Simulation summary

[PET-OMat-S (machine-learned potential)] NiCuGa (P3m1): V/N = 12.6 Å^3/atom
[r2SCAN+SOC] Hf2ZrCN2 (P3m1): V/N = 12.1 Å^3/atom
[r2SCAN] TlBiS2 (R-3m): V/N = 27.2 Å^3/atom; vs measured: volume 26.59 Å³/atom (295 K, diffraction)
[PET-OMat-S (machine-learned potential)] InAl2PAs2 (P3m1), -0.75% [1-100] uniaxial strain: V/N = 24.3 Å^3/atom
[Tersoff (force field)] ZnO, P = 6 GPa: V/N = 11.4 Å^3/atom; vs measured: ZnO (P63mc) at ambient pressure: volume 11.90 Å³/atom (298 K, diffraction)
[PW91] MgO (Fm-3m), at 3 GPa: V/N = 9.6 Å^3/atom; vs measured: MgO (Fm-3m) at ambient pressure: volume 9.34 Å³/atom (diffraction)
[PBEsol] zinc-blende CdS: V/N = 24.8 Å^3/atom; vs measured: volume 24.81 Å³/atom (diffraction)
[PBE] cubic antiperovskite K3IO: V/N = 31.0 Å^3/atom; vs measured: volume 29.49 Å³/atom (diffraction)